First-principles data

DFT (LDA) run on rhombohedral GaBP2 (space group R3m), (0001) plane strained biaxially by +2% finished: theoretical band gap E_g = 0.62 eV
GW (G0W0 from PBEsol) run on β-indium monoselenide (space group P63/mmc) finished: theoretical band gap E_g = 0.92 eV; vs experiment: band gap 1.28 eV
hybrid DFT (HSE06) run on CdMnTe2 (space group Cm), +3% uniaxial strain along [100] finished: theoretical band gap E_g = 2.17 eV; vs experiment: unstrained CdMnTe2 (alloy, F-43m): band gap 2.2 eV (293 K, optical absorption edge)
DFT (PBEsol) run on hcp Co (space group P63/mmc), +2.4% biaxial strain in the (0001) plane, other dimensions held finished: theoretical band gap E_g = 0.00 eV; vs experiment: unstrained Co (P63/mmc): band gap 0 eV (a metal, no gap)